Mn3AgYO8 in P3m1 by PBE+U -> net magnetization 0.7 μB per atom
AlGaSc2O6 in P-6m2, -2.25% uniaxial strain along [1-100] by r2SCAN -> hole effective mass (harmonic mean over directions) 1.229 m_e, energy relative to the unstrained structure 3.952 meV/atom, uniaxial tensile stress (negative in compression) -5.228 GPa
Sc2MgGeO6 in P21/c by PBEsol -> low-frequency dielectric constant 22
Sn2Cu5Ag in Pmm2, +1.6% biaxial strain in the (001) plane, other dimensions held by r2SCAN -> electronic density of states near the Fermi level (within about 0.2 eV) 0.238 states/eV per atom, mean in-plane normal stress in the tension-positive convention 3.704 GPa
Hg3AsSe4I in P63mc, at 4.5 GPa by PBEsol -> hole effective mass (harmonic mean over directions) 0.734 m_e
BiThSe in P4/nmm by PBEsol+SOC -> computed band gap Eg 0.0 eV
rhombohedral lanthanum gallium oxide in R-3c, +0.75% biaxial strain in the (0001) plane by PBEsol -> volume 12 A^3/atom [experiment: unstrained LaGaO3 (R-3c): volume = 11.91 Å³/atom (diffraction)]
SnMg2Br6, two-dimensional (2D) nanosheet, +1.6% biaxial strain in its plane by PBEsol -> ionization potential 6.3 eV
HfMg2SiO6 in R3, -1.2% uniaxial strain along [0001] by PET-OMat-S (machine-learned potential) -> volume 10 A^3/atom
rock-salt NaCl by HSE06@PBE -> computed lowest direct band-gap energy E_dir 6.473 eV [experiment: band gap = 9.1 eV]
ZrTi5N6 in C2/m, -1.2% uniaxial strain along [100] by PBE -> longest N–X distance (X = first-shell neighbor) 2.220 Å, average transverse strain 0.308 %
VSe2, sheet by PBEsol -> electronic density of states near the Fermi level (within about 0.2 eV) 0.695 states/eV per atom, spin polarization P close to the Fermi level -12.83 %, largest atomic spin magnetic moment 0.300 μB
NbSiC2 in P63mc by AM05 (remark: doubtful: it includes the strain energy of another functional's geometry) -> E_f 0.2 eV atom⁻¹
Zn2CdO3 in Imm2, +1% biaxial strain in the (001) plane by PET-MAD-S 1.6 (machine-learned potential) -> volume 13 A^3/atom
CdGe2SnO5 in P3m1 by rev-vdW-DF2 -> E_f -1.1 eV atom⁻¹
KLiTa2O6 in Cmmm by MACE-MPA-0+D3(BJ) (machine-learned potential) (remark: without LO-TO splitting) -> highest optical phonon frequency at Γ 906 cm^-1
Ni4PtRuSi6 in I-42m by r2SCAN -> computed band gap Eg 0.0 eV
Nb2V2MgO9 in Cmc21 by PBE+U -> largest atomic spin magnetic moment 1.880 μB
Mn5O8 in C2/m by PBEsol (remark: doubtful: this method may have relaxed the cell to another structure than the given one) -> shortest Mn–X distance (X in the first shell) 1.860 Å, longest Mn–X distance (X = first-shell neighbor) 2.079 Å
PdCoRu2Si8 in P4mm by PBE -> volume 15 A^3/atom
TiHf2S3Se3, two-dimensional (2D) nanosheet by HSE06 -> electron affinity χ 5.0 eV
Ag2KPS4 in I-42m by PBEsol -> volume 22 A^3/atom [experiment: volume = 22.56 Å³/atom (diffraction)]
HgPbSTe in P3m1, on the lattice of CdHgSTe by PBE (remark: without LO-TO splitting) -> highest optical phonon frequency at Γ 188 cm^-1
Nb2Hf3CN4 in R-3m by PET-OMAD-S (machine-learned potential) -> softest optical mode frequency at q = 0 (negative if unstable) 86.22 cm^-1